{"formula": "rhombohedral MnOs2B (manganese osmium boride)", "sg": "R3m", "xc": "r²SCAN", "maximum atomic magnetic moment μ_max [μ_B]": 3.32, "saturation magnetisation μ_0M_s [T]": 0.00, "spin polarization ratio at the Fermi energy (absolute value) [%]": 0.00, "E(lowest non-FM order) − E(FM) [meV per magnetic atom]": -192}
{"formula": "orthorhombic Ti-Ru-Cu compound Ti4Ru3Cu3", "sg": "Pnma", "xc": "r²SCAN", "calculated density [g/cm3]": 8.30, "signed distance to the hull of all other phases (positive above) [meV per atom]": 12, "cohesive energy E_c [eV per atom]": 5.46, "density of states at the Fermi energy [per eV per atom]": 0.32}
{"formula": "monoclinic AsMoO4", "sg": "Cc", "xc": "r2SCAN+U", "maximum altermagnetic spin splitting [eV]": 0.51, "average AM spin splitting [eV]": 0.091, "stabilization energy of the best altermagnetic state over the best non-altermagnetic state [meV per magnetic atom]": -0.2}
{"formula": "tetragonal B24CSi", "sg": "P-4n2", "xc": "HSE", "calculated E_g (direct) [eV]": 2.19}
{"formula": "tetragonal TbFe2Al2B (terbium iron aluminum boride)", "sg": "P4/mmm", "xc": "a learned potential, on a structure that the potential relaxed and DFT didn't", "equilibrium volume V_0 from ML force field relaxation only (no DFT relaxation) [Å^3/atom]": 14.15, "ΔE_f with both energy and relaxation from an ML potential instead of DFT [eV per atom]": -0.388, "energy relative to competing phases from a machine-learning potential, on a geometry optimized with the potential but not with DFT [meV per atom]": 27}
{"formula": "W2Au3P5", "sg": "R-3m", "xc": "r2SCAN+rVV10", "calculated density [g/cm3]": 10.89, "signed distance to the hull of all other phases (positive above) [meV per atom]": 186, "cohesive energy E_c [eV per atom]": 4.69, "density of states at the Fermi energy [per eV per atom]": 0.33}
{"formula": "rhombohedral InMo3F12 (indium molybdenum fluoride)", "sg": "R-3", "xc": "the RPA on formation and cohesion (on r2SCAN's orbitals)", "remark": "from fcc In", "formation energy from exact exchange plus RPA correlation (EXX+RPA) [eV per atom]": -2.42}
{"formula": "orthorhombic AsMgSeY", "sg": "Pmmn", "xc": "r2SCAN+rVV10", "enthalpy of formation [eV per atom]": -1.6}
{"formula": "rhombohedral AsBa2I", "sg": "R-3m", "xc": "HSE", "calculated energy band gap [eV]": 1.9}
{"formula": "orthorhombic TiTaC (titanium tantalum carbide)", "sg": "Pmn21", "xc": "r²SCAN", "calculated density [g/cm3]": 9.87, "cohesive energy E_c [eV per atom]": 7.44, "density of states at the Fermi energy [per eV per atom]": 0.362}
{"formula": "hexagonal Sc2ZrO5 (scandium zirconium oxide)", "sg": "P63/mmc", "xc": "r²SCAN", "calculated energy band gap [eV]": 4.1}
{"formula": "trigonal As2MgO6 (10-12) surface", "sg": "P-31m", "xc": "r2SCAN+rVV10", "surface energy per unit area [J/m2]": 1.1}
{"formula": "TiIrF5", "sg": "C2/m", "xc": "PET-OMat, harmonic, on a structure that the potential relaxed and DFT didn't", "lowest zone-center optical phonon frequency (MLIP, imaginary shown as negative) [cm-1]": -103, "ω_max(Γ) (MLIP, no LO-TO splitting) [cm-1]": 764, "lowest vibrational wavenumber among modes that double the unit cell (machine-learned force field, negative when imaginary) [cm-1]": -108, "largest imaginary phonon frequency from a machine-learning potential (given as negative, 0 if none) [cm-1]": -108, "phonon ω_max (MLIP) [cm-1]": 764}
{"formula": "tetragonal As4Be3Se", "sg": "P-4m2", "xc": "r²SCAN", "calculated density [g/cm3]": 4.56, "signed distance to the hull of all other phases (positive above) [meV per atom]": 30, "cohesive energy E_c [eV per atom]": 3.56}
{"formula": "orthorhombic BiGa3O6 (bismuth gallium oxide)", "sg": "Pbcm", "case": "treated as non-magnetic", "xc": "r2SCAN+U+rVV10", "atomic volume [Å^3/atom]": 11}
{"formula": "LuScVFe3", "sg": "P213", "case": "(111) surface", "xc": "r²SCAN", "surface energy per unit area [J/m2]": 2.0}
{"formula": "beta-palladium monohydride", "xc": "r²SCAN", "atomic volume [Å^3/atom]": 9, "experiment": "volume = 8.52 Å³/atom (diffraction)"}
{"formula": "BiV2O6", "sg": "P-1", "xc": "r2SCAN+DMFT at 600 K, paramagnetic", "highest DMFT-calculated instantaneous local moment along the quantization axis [μ_B]": 1.57, "largest long-lived local moment along one axis in paramagnetic DMFT [μ_B]": 0.92}
{"formula": "triclinic BiPa2S6 (bismuth protactinium sulfide)", "sg": "P-1", "xc": "HSE", "calculated E_g (direct) [eV]": 0.80}
{"formula": "monoclinic NiSbSi2", "sg": "P21/m", "xc": "r2SCAN+rVV10", "enthalpy of formation [eV per atom]": -0.2}
{"formula": "cubic Y-Pt-Au-Zn compound YPtAuZn (331) surface", "sg": "F-43m", "xc": "r2SCAN+rVV10", "surface energy per unit area [J/m2]": 1.2}
{"formula": "triclinic ordered In0.5Ga1.5Se3", "sg": "P1", "xc": "r2SCAN+rVV10", "atomic volume [Å^3/atom]": 26}
{"formula": "BaCuInF7", "sg": "C2/c", "xc": "r2SCAN+U", "enthalpy of formation [eV per atom]": -3.0}
{"formula": "monoclinic aluminum orthophosphate (AlPO4)", "sg": "P21", "case": "(101) face", "xc": "r²SCAN", "surface energy per unit area [J/m2]": 0.7}